DFT results

At the GFN1-xTB (tight binding) level, SnSi6C [P-42m] (ε_biax = -2.4% in the (001) plane) shows an average volume per atom of 19.3 Å³ per atom. At the PET-OMAD-S+D3(BJ) (machine-learned potential) level, cadmium carbodiimide [I-42d] (remark: doubtful: it relaxed to a cell whose proportions differ from the given one's by over 8%) shows an average volume per atom of 15.9 Å³ per atom. Experimentally, CdCN2 (R-3m) has a volume of 13.10 Å³/atom (diffraction). According to AM05, NaCs2P [P63/mmc] has an average volume per atom of 40.1 Å³ per atom. At the DFT (r2SCAN) level, Pb2Si5C [Cmm2] shows an average volume per atom of 21.5 Å³ per atom. At the DFT (PBEsol) level, LaAuSe2 [C2/m] (-3% biaxial strain in the (001) plane) shows an average volume per atom of 27.7 Å³ per atom. According to MACE-MPA-0 (machine-learned potential), distrontium stannate [P21/m] has an average volume per atom of 18.5 Å³ per atom. According to hybrid DFT (HSE06), RhRuBaP2 [I-4m2] has an average volume per atom of 19.6 Å³ per atom. At the DFT-LDA level, AgY2In [P4/mmm] shows an average volume per atom of 23.3 Å³ per atom. According to DFT-LDA, carbon [R-3m] has an average volume per atom of 8.9 Å³ per atom. As measured, C (Fd-3m) has a volume of 5.67 Å³/atom (323 K, diffraction). According to rev-vdW-DF2, Pb2Mn [I4/mcm] (remark: not the ground state) has an average volume per atom of 23.1 Å³ per atom. According to B1WC, CuNaKAs [Ama2] has an average volume per atom of 24.2 Å³ per atom. At the PET-MAD-S 1.6 (machine-learned potential) level, ordered Cd0.2Zn0.8Se [R3m] (ε_biax = -0.75% in the (0001) plane) shows an average volume per atom of 23.6 Å³ per atom. According to DFT (r2SCAN), K2BaSnI6 [R3] (+1.6% uniaxial strain along [11-20]) has an average volume per atom of 49.3 Å³ per atom. At the DFT (PBEsol) level, WZnF6 [R-3] shows an average volume per atom of 13.3 Å³ per atom. At the DFT (r2SCAN) level, ordered Ge0.25Si0.75 [P-4m2] (+2.4% strain applied along the [100] axis) shows an average volume per atom of 21.0 Å³ per atom. At the SevenNet-l3i5 (machine-learned potential) level, W2Nb [Fd-3m] shows an average volume per atom of 17.5 Å³ per atom.